| Formula | Symmetry | Case | Method | Result | lab value |
|---|---|---|---|---|---|
| lonsdaleite Ge | - | - | PBE | shear modulus (Hill average) 42.40 GPa; Young's modulus (Hill average) 102.1 GPa; Poisson's ratio (Hill average) 0.204; Vickers hardness (empirical estimate) 6.403 GPa; longitudinal speed of sound in a polycrystal 4.782 km/s; transverse speed of sound in a polycrystal 2.916 km/s | Ge (Fd-3m): shear modulus = 55 GPa (polycrystal, 298 K), Young's modulus = 131.6 GPa (isotropic aggregate from single-crystal elastic constants), microindentation hardness = 7.8 GPa, longitudinal speed of sound = 5400 m/s; Ge (cubic, Fd-3m): Poisson's ratio = 0.278, transverse speed of sound = 3.207 km/s (0 K) |
| AlN | - | -1.2% axial strain in the [0001] direction | PBEsol | volume 10 Å³/atom | unstrained AlN (P63mc): volume = 10.43 Å³/atom (diffraction) |
| AuCuGa2O4 | P-6m2 | external pressure of 9 GPa | PET-OMat-S+D3(BJ) (machine-learned potential) | volume 11 Å³/atom | - |
| RuPt | R-3m | (0001) in-plane biaxial strain of +1% | PET-MAD-S 1.6 (machine-learned potential) | volume 14 Å³/atom | - |
| Hf2SnSiO8 | Imm2 | - | r2SCAN | hole mass (harmonic mean over directions) 1.914 m_e; energy relative to the Cmm2 order -8.126 meV/atom | - |
| InBAl2N4 | P-42m | - | HSE06 | computed smallest direct gap 3.244 eV | - |
| trigonal Te | - | (0001) in-plane biaxial strain of -0.75% | PBE+D3(BJ) | lattice constant a 4.283 Å; lattice constant c 6.002 Å; density 6.668 g/cm³; mean distance to the nearest neighbour 2.919 Å; shortest distance from Te to its first shell of neighbours 2.919 Å; longest distance from Te to its first shell of neighbours 2.919 Å | unstrained Te (hexagonal-rhombohedral, P3121): density = 6.24 g/cm³ (293 K); unstrained Te (trigonal, P3121): a = 4.46, c = 5.95 Å |
| YSc2InN4 | Cmme | - | PBEsol | density 5.905 g/cm³; mean distance to the nearest neighbour 2.255 Å; lattice constant a 6.498 Å; lattice constant b 9.287 Å; lattice constant c 6.517 Å | - |